Computed values

* LaYSc2O6 in Cm: LDA directionally averaged hole effective mass (harmonic mean) 1.749 mₑ
* YLuScAlO6 in R3: mBJ (remark: doubtful) directionally averaged hole effective mass (harmonic mean) 2.829 mₑ
* Mo2S3Se, sheet: GLLB-SC directionally averaged hole effective mass (harmonic mean) 0.582 mₑ
* NaLiClBr in R3m, -2.25% uniaxial strain along [0001]: GGA-PBE (remark: without LO-TO splitting) ω_max(Γ) 288 cm-1
* PtCoGeSi in Pm, +1.5% biaxial strain in the (100) plane: GGA-PBE calculated bandgap 0.00 eV
* GeSi2N4 in Cc, -2.25% biaxial strain in the (001) plane: GGA-PBEsol calculated minimum direct band gap 3.647 eV
* Mg2Cu in Fddd, +2% uniaxial strain along [010], other dimensions held: r²SCAN DOS within ~0.4 eV of EF 0.322 states/eV per atom, strain energy 2.305 meV per atom, axial stress under uniaxial loading (tensile positive) 2.229 GPa
* ScInSi2O7 in C2/m: GGA-PBEsol crystal density 4.190 g/cm^3, average nearest-neighbor distance 1.726 angstrom, unit-cell parameter a 10.25 angstrom, cell parameter along the b axis 8.579 angstrom, c 6.574 angstrom, β angle of the conventional unit cell 115.9 °
* ScFeRh in Imma, -3% biaxial strain in the (001) plane: GGA-PBE unit-cell parameter a 4.678 angstrom, cell parameter along the b axis 5.224 angstrom, c 7.376 angstrom, crystal density 7.506 g/cm^3, average nearest-neighbor distance 2.568 angstrom, minimum distance from Fe to its nearest neighbors 2.339 angstrom
* Lu2TaNbO8 in P2: r²SCAN unit-cell parameter a 5.065 angstrom, cell parameter along the b axis 5.384 angstrom, c 5.254 angstrom, crystal density 8.758 g/cm^3, average nearest-neighbor distance 1.967 angstrom, β angle of the conventional unit cell 95.88 °
* Au3Bi3In2Sn in P3m1, +3% biaxial strain in the (0001) plane, other dimensions held: GGA-PBE average nearest-neighbor distance 2.983 angstrom, minimum distance from Au to its nearest neighbors 2.851 angstrom, longest Au–neighbour distance in the first coordination sphere 3.251 angstrom
* MgInAlO4 in Imma, -0.75% biaxial strain in the (001) plane: MACE-MPA-0 (machine-learned potential) strain energy 0.873 meV per atom, mean biaxial stress (tension positive) -1.627 GPa
* CrMoO6, atomically thin sheet, -0.5% biaxial strain in its plane: GGA-PBEsol directionally averaged hole effective mass (harmonic mean) 1.126 mₑ, strain energy 0.511 meV per atom, avg. in-plane σ2D (tension > 0) -0.486 N/m
* CoNiCuAl in P4mm, on the lattice of PtNiCuAl: SCAN calculated bandgap 0.00 eV
* TaNb2N3 in C2/m: GGA-PBEsol DOS within ~0.4 eV of EF 0.193 states/eV per atom
* insoluble anhydrite (calcium sulfate), -1.6% biaxial strain in the (001) plane: GGA-PBEsol longest Ca–neighbour distance in the first coordination sphere 2.478 angstrom, out-of-plane strain normal to (001) 0.515 %
* CaMgS2 in P4/mmm: PET-MAD-S 1.6 (machine-learned potential) lowest ω_opt(Γ) (< 0 if imaginary) 115.7 cm-1
* FeAlO2Cl2, sheet: GGA-PBE (remark: not the ground state) DOS within ~0.2 eV of EF 0.143 states/eV per atom, spin polarization ratio near the Fermi energy -8.25 %, maximum local spin moment 4.092 μB
* bromine trifluoride (BrF3) in Cmc2_1, +1% biaxial strain in the (001) plane, other dimensions held: r2SCAN+D3(BJ) directionally averaged hole effective mass (harmonic mean) 2.155 mₑ
* InGa2Al3P6 in Pm: r²SCAN mean distance d_avg of the 4 nearest atoms from the P site 2.400 angstrom
* VTiNbO6 in Cm: r²SCAN maximum local spin moment 1.730 μB
* PbHfCSn in P3m1: rev-vdW-DF2 DOS within ~0.4 eV of EF 0.408 states/eV per atom
* RuCoGeSi in P4mm: GGA-PBEsol average volume per atom 12.0 A^3/atom
* In3AlN4 in Pm, -1.5% biaxial strain in the (001) plane: PET-OMAD-S (machine-learned potential) strain energy 5.044 meV per atom, mean biaxial stress (tension positive) -3.841 GPa
* OsRuB4 in Pmm2, -2% biaxial strain in the (001) plane: GGA-PBEsol unit-cell parameter a 2.799 angstrom, cell parameter along the b axis 4.556 angstrom, c 4.073 angstrom, crystal density 10.69 g/cm^3, average nearest-neighbor distance 1.897 angstrom, minimum distance from Ru to its nearest neighbors 2.153 angstrom
* Sc3GaN4 in P4/mmm: GGA-PBE elastic stiffness coefficient c33 345.3 GPa, elastic stiffness coefficient c44 153.4 GPa, Poisson's ratio from the Hill-averaged bulk and shear moduli 0.211, polycrystalline longitudinal sound velocity 8.884 km/s, S-wave velocity of the polycrystalline material 5.376 km/s, Debye temperature from elastic constants 791.0 K
* NaSnSb in P4/nmm: GGA-PBEsol E_f -0.13 eV/atom
* PbSi5C6 in P3m1, +1.6% biaxial strain in the (10-10) plane, other dimensions held: GGA-PBEsol average nearest-neighbor distance 1.924 angstrom, minimum distance from C to its nearest neighbors 1.850 angstrom, longest C–neighbour distance in the first coordination sphere 1.957 angstrom
* TaMo3N4 in P2/m: PET-MAD-S 1.6 (machine-learned potential) bulk modulus K 283 GPa
* TaMoSeTe3, atomically thin sheet, +1% uniaxial strain in its plane, at right angles to a shortest lattice vector: MACE-MPA-0 (machine-learned potential) strain energy 0.660 meV per atom, 2D uniaxial stress σ (positive in tension) 0.570 N/m
* KGd3F10 in Fm-3m: PBE+U average volume per atom 15.0 A^3/atom
* hexagonal diamond Si in P63/mmc, -1% biaxial strain in the (10-10) plane: GGA-PBE average volume per atom 20.1 A^3/atom [measured: unstrained Si (Fd-3m): volume 20.02 Å³/atom (298 K, diffraction)]